{"compound": "wurtzite GeC", "space_group": "P6_3mc", "method": "hybrid DFT (HSE06)", "calculated direct band gap [eV]": 3.997}
{"compound": "CoMnSrAs2", "space_group": "I-4m2", "system": "+1.6% biaxial strain in the (001) plane", "method": "DFT (PBEsol)", "density of electronic states g(E) within roughly 0.2 eV on either side of the Fermi level [states/eV per atom]": 0.564, "avg. in-plane stress (+ = tension) [GPa]": 1.104}
{"compound": "Ba2ZrHfO6", "space_group": "P4/mmm", "system": "started as Pmmm", "method": "SCAN", "calculated direct band gap [eV]": 3.999}
{"compound": "PbSnO2", "space_group": "P4/nmm", "method": "LAK", "CBM effective mass [mₑ]": 0.32}
{"compound": "ZnMgO2", "space_group": "Cm", "system": "Cm order", "method": "SevenNet-0 (machine-learned potential)", "mean atomic volume [Å³ per atom]": 12.3}
{"compound": "cubic TiSrO3", "system": "at 2 GPa", "method": "DFT (PBE)", "CBM effective mass [mₑ]": 0.54, "experiment": "TiSrO3 (Pm-3m): electron mass 1.5 mₑ (a cyclotron mass, at a low temperature, by quantum oscillations, on electron-doped single crystals)"}
{"compound": "SnSeTe", "system": "isolated sheet", "method": "DFT (PBEsol)", "density of electronic states g(E) within roughly 0.2 eV on either side of the Fermi level [states/eV per atom]": 0.617}
{"compound": "Sn3HfO8", "space_group": "I-42m", "method": "DFT (PBE)", "mean atomic volume [Å³ per atom]": 12.0}
{"compound": "Cs2Sn2PtS4", "space_group": "Fmmm", "method": "DFT (r2SCAN)", "mean atomic volume [Å³ per atom]": 33.3}
{"compound": "NbWS2Se2", "space_group": "Pm", "method": "PBE+D3(BJ)", "mean atomic volume [Å³ per atom]": 19.2}
{"compound": "rock-salt TiN", "space_group": "Fm-3m", "system": "+3% biaxial strain in the (110) plane, other dimensions held", "method": "DFT (PBEsol)", "density of electronic states g(E) within roughly 0.2 eV on either side of the Fermi level [states/eV per atom]": 0.440, "average band velocity magnitude at EF [10⁵ m/s]": 6.783, "strain energy Es [meV atom⁻¹]": 34.77, "avg. in-plane stress (+ = tension) [GPa]": 18.79}
{"compound": "Pd9FeMn2", "space_group": "P4/mmm", "system": "on the lattice of Mn2FeNi9", "method": "DFT (PBE)", "density of electronic states g(E) within roughly 0.4 eV on either side of the Fermi level [states/eV per atom]": 0.787, "spin polarization near EF [%]": 13.01, "largest atomic spin magnetic moment [μB]": 3.332}